First-principles data

Calculations on tetragonal Al4 Os2 Ru3 Ti1 (space group No. 123) with r²SCAN yield an average volume per atom of 14 Å3/atom.
Calculations on tetragonal Mn2 O4 Si1 (space group No. 122) with r2SCAN+U yield a max. AM spin splitting of 0.29 eV, an avg. altermagnetic splitting ΔE_avg of 0.026 eV and an energy by which the lowest altermagnetic ordering is favored over its best non-AM competitor of 17.2 meV per magnetic atom.
With r2SCAN+rVV10, we obtain for rhombohedral Br1 Sb1 Sr2 (space group No. 166) a magnetic moment of 0.0 Bohr magnetons per atom.
Calculations on orthorhombic Au1 Br1 (space group No. 63) with r2SCAN+D4 yield a magnetic moment of 0.0 Bohr magnetons per atom.
Calculations on orthorhombic Cs1 K1 S3 (space group No. 36) with G0W0 from r2SCAN yield a smallest direct energy gap from single-shot GW with r²SCAN orbitals and eigenvalues of 3.59 eV and a difference between the direct and fundamental band gaps (G0W0 from r2SCAN) of 0.10 eV.
With r2SCAN+U, we obtain for monoclinic Ba8 Ge3 Mn13 O40 (space group No. 10) a formation energy from the elements of -2.2 eV/atom.
With r²SCAN, we obtain for rhombohedral Al1 Ba1 H2 (space group No. 166) an average volume per atom of 20 Å3/atom.
Calculations on tetragonal Mg2 N2 Zn1 (space group No. 137) with HSE yield a magnetic moment of 0.0 Bohr magnetons per atom.
Calculations on tetragonal ordered ZnSe0.5S0.5 (space group No. 122) with HSEsol yield a formation energy from the elements of -0.9 eV/atom.
With r2SCAN+U, we obtain for Ca2NiO2(AsO4) (space group Cmc21) a formation energy from the elements of -2.2 eV/atom.
Calculations on orthorhombic Na2 Se1 (space group No. 62) with r2SCAN+rVV10 yield a magnetic moment of 0.0 Bohr magnetons per atom.
Calculations on orthorhombic K1 Ni1 O5 Y2 (space group No. 62) with r2SCAN+U yield a formation energy from the elements of -2.7 eV/atom.
Calculations on tetragonal Ga4 Mn1 Pd1 (space group No. 139) with r²SCAN yield an average volume per atom of 17 Å3/atom.
With r²SCAN, we obtain for monoclinic B2 O3 (space group No. 9) an average volume per atom of 12 Å3/atom. As measured, B2 O3 (P3121) has a volume of 9.05 Å³/atom (diffraction).
Calculations on tetragonal Mn4 Na3 Sb4 (space group No. 107) with r²SCAN yield a density of 4.45 g/cm³, a cohesion energy of 2.79 eV/atom and an electronic density of states at the Fermi level N(E_F) of 0.344 per eV per atom.
Calculations on tetragonal Cd1 Te3 Tl4 (space group No. 140) with r2SCAN+rVV10 yield a magnetic moment of 0.0 Bohr magnetons per atom.
Calculations on rhombohedral B2 Li1 O6 Sb1 (space group No. 148) with r²SCAN yield a magnetic moment of 0.0 Bohr magnetons per atom.
With HSE, we obtain for triclinic Na6 O7 Si2 (space group No. 1) a calculated direct gap E_g^dir of 5.32 eV.
With r2SCAN+U, we obtain for Fe11O16 (space group C2) a density of 4.84 g/cm³ and a decomposition energy (negative if stable) of 51 meV per atom.
Calculations on Cs2Mg3Nb2S9 (space group P1) with r²SCAN yield a calculated direct gap E_g^dir of 2.65 eV.
Calculations on monoclinic As1 Li1 Te2 (space group No. 9) with r²SCAN yield an average volume per atom of 28 Å3/atom.
With r2SCAN+D3, we obtain for rhombohedral ordered Mg0.25Cd0.75Te (space group No. 160) a magnetic moment of 0.0 Bohr magnetons per atom.
With r²SCAN, we obtain for monoclinic K2 Mo1 Nb2 O9 (space group No. 6) an average volume per atom of 13 Å3/atom.
With r²SCAN, we obtain for Be3Al2P4 (space group I-42m) a density of 2.31 g/cm³, a decomposition energy (negative if stable) of 62 meV per atom and a cohesion energy of 4.02 eV/atom.
With r2SCAN+rVV10, we obtain for cubic VFeSb a rigidity modulus of 52 GPa and an elastic modulus (E) of 126 GPa.
Calculations on B2SeS (space group R3m) with HSE yield a calculated E_gap of 2.8 eV.
Calculations on monoclinic Bi4 O5 Te1 (space group No. 12) with r2SCAN+rVV10 yield an average volume per atom of 19 Å3/atom.
Calculations on rhombohedral Cu1 Li3 S2 (space group No. 160) (share: 20) with PBE0 with 20% exact exchange yield an energy gap E_g from PBE0 with a mixing parameter of 20% of 3.36 eV.
With r2SCAN+U, we obtain for orthorhombic Co2 O5 Rb3 (space group No. 36) a magnetic moment of 0.1 Bohr magnetons per atom.
Calculations on triclinic Ag3 F12 K5 (space group No. 2) with r²SCAN yield a calculated E_gap of 0.4 eV.
With r²SCAN, we obtain for tetragonal Ni6 Si1 Ti1 (space group No. 123) a formation energy from the elements of -0.4 eV/atom.
Calculations on triclinic Ir1 Na4 O5 (space group No. 2) with r²SCAN yield a formation energy from the elements of -1.5 eV/atom.